Simulation summary

compound	space group	functional	volume [Å³/atom]	measured
TlCuHfSe3	Cmcm	r²SCAN+rVV10	23	-
BaThIr4Ge4	P4/mmm	r²SCAN	20	-
AgInSn	F-43m	r²SCAN	25	-
Tm2Cu(SO4)2(TeO3)2	P-1	r²SCAN+U	13	volume 13.17 Å³/atom (298 K, diffraction)
TmPdGa2	Cmcm	r²SCAN	18	volume 17.85 Å³/atom (diffraction)
Zn2Si5P4H4	I-42d	r²SCANh	16	-
MgAl2S4	Imma	GGA-PBEsol	18	MgAl2S4 (Pnma): volume 19.10 Å³/atom (diffraction)
TiMnFeAl	F-43m	r²SCAN	14	-